Bi2SbGaTe6 (Cm), sheet, 1 layer
functional: rev-vdW-DF2
avg. NN distance r_NN: 2.930 Å
z_max − z_min of the atomic positions: 7.645 Å
a-axis lattice constant: 4.240 Å
b-axis length: 7.434 Å

ordered In0.25Ga0.25Al0.5P (#8), (0 1 0) facet, thickness t = 3.9 Å
functional: LAK
CBM depth below vacuum: 3.60 eV

CsCl-type nickel monoaluminide, (1 1 0) facet, thickness t = 4.0 Å
functional: EAM (force field)
remark: doubtful: this method may have relaxed the cell to another structure than the given one
γ_surf: 1.16 J/m2

ordered Cd0.2Hg0.8Se0.8Te0.2 (#44), (0 1 0) facet, thickness t = 9.0 Å
functional: PET-MAD-S 1.6+D3(BJ) (machine-learned potential)
γ_surf: 0.32 J/m2

Pt2AuAg (C2/m), (010) surface, 8.4 Å film
functional: PBEsol
E_vac − E_F: 5.03 eV

K2SnTe3 (#64)
functional: AM05
calculated band-gap energy: 0.93 eV

wurtzite gallium nitride (#186), neutral N interstitial (N(i)), 36-atom host supercell
functional: PBE+D3(BJ)
M_tot per cell: 1 Bohr magnetons
maximum site-projected spin moment: 0.330 Bohr magnetons

Ge2SiN4 (#122), neutral Si vacancy defect (Vac(Si)), 28-atom host supercell
functional: LDA
M_tot per cell: 4 Bohr magnetons
maximum site-projected spin moment: 0.254 Bohr magnetons

monoclinic hafnium oxide (#14), (0 1 0) facet, thickness t = 10.3 Å
functional: SevenNet-0 (machine-learned potential)
γ_surf: 2.30 J/m2

GeSi2 (#156), Bi incorporated on the Ge sublattice (Bi(Ge)) (site 1 of 4), 1 out of 12
functional: revTPSS
remark: doubtful: it includes the strain energy of another functional's geometry
substitutional energy: 1.72 eV

BiVP2Br2 (Pm), sheet, 1 layer
functional: PBE+D3(BJ)
maximum site-projected spin moment: 0.230 Bohr magnetons

GaTa4Se8 (F-43m), neutral Ta interstitial, 26-atom cell
functional: PBEsol
average DOS within approximately ±0.4 eV of the Fermi level: 0.374 states/eV per atom

TiNiSi4 (#166), (11-20) facet, thickness t = 3.6 Å
functional: PBEsol
E_vac − E_F: 4.35 eV

K2TaNbO6 (Fm-3m), neutral K vacancy, 40-atom cell, from the pure elements
functional: PET-OMat-S+D3(BJ) (machine-learned potential)
defect formation energy: 3.98 eV

NbSTe (R3m)
functional: MS2
average DOS within approximately ±0.2 eV of the Fermi level: 0.930 states/eV per atom
average band velocity magnitude at E_F: 2.283 10⁵ m/s

MgInAlO4 (#74), neutral Al antisite on the In site (Al(In)), 28-atom supercell, referenced to the pure elements
functional: PBEsol
defect formation energy: -3.96 eV

TaSiC2 (P63mc), N substituting for C (next to 4 Ta), 1 in 24
functional: PBE
substitutional energy: -1.56 eV

β-magnesium chloride (#164)
functional: LDA
calculated band-gap energy: 5.21 eV
experiment: MgCl2 (R-3m): band gap 9.2 eV

ordered Ga0.75Al0.25As (#1), biaxial ε_∥ = +1% in (001) ∥ {311}_cubic
functional: PBEsol
a-axis lattice constant: 4.047 Å
b-axis length: 6.893 Å
length of lattice vector c: 7.005 Å

TaTi7Si8 (#47)
functional: PBEsol
a-axis lattice constant: 3.577 Å
b-axis length: 7.577 Å
length of lattice vector c: 8.441 Å

BAlSb2 (#160), neutral Sb vacancy defect (Vac(Sb)) (next to 1 Al and 3 B), 28-atom supercell, referenced to the pure elements
functional: PBE
defect formation energy: 3.30 eV

CaBi2, thin film exposing the (001) face, ~9 Å thick, outermost Ca replaced by La
functional: vdW-DF-cx
remark: doubtful
average DOS within approximately ±0.2 eV of the Fermi level: 0.546 states/eV per atom

nickel, thin film exposing the (111) face, ~14 Å thick, outermost Ni replaced by Ru
functional: LDA
magnetic moment: 0.27 μB/atom

ordered In0.25Ga0.75Se, 2D sheet
functional: PBEsol+D3
remark: doubtful
ionization energy: 5.67 eV

LaAu (#63), (0 1 0) facet, thickness t = 22.7 Å
functional: SevenNet-0 (machine-learned potential)
γ_surf: 0.39 J/m2

Ge5Si (#119), (1 0 0) facet, 6.1 Å thick hydrogen-passivated film
functional: PBE0@PBE
ionization energy: 5.37 eV

CdHg2Se3 (P3m1), neutral Hg-on-Se antisite (next to 4 Hg), 24-atom cell
functional: r2SCAN
mean outward NN displacement Δr around the defect: 0.149 Å
greatest distance moved by any host atom: 0.586 Å

ordered Hf0.5Ti0.5NbN2 (#25), neutral Ti vacancy defect (Vac(Ti)), 32-atom host supercell
functional: LDA
average DOS within approximately ±0.4 eV of the Fermi level: 0.377 states/eV per atom

Si2CGe (#160)
functional: r2SCAN
average DOS within approximately ±0.4 eV of the Fermi level: 0.195 states/eV per atom

NiPdPt4Ge3 (#6)
functional: PBE
remark: doubtful: the cell and its end members may not have kept one structure
mixing energy relative to Pd2Pt4Ge3 and Ni2Pt4Ge3 in the Amm2 structure: 4.132 meV per atom

TiNbGe4 (F222), (110) surface, 4.4 Å film
functional: PBE
average DOS within approximately ±0.2 eV of the Fermi level: 0.529 states/eV per atom

rock-salt BaTe (Fm-3m)
functional: PBE+D3
volume per atom: 43.0 Å3/atom
experiment: volume 42.62 Å³/atom (diffraction)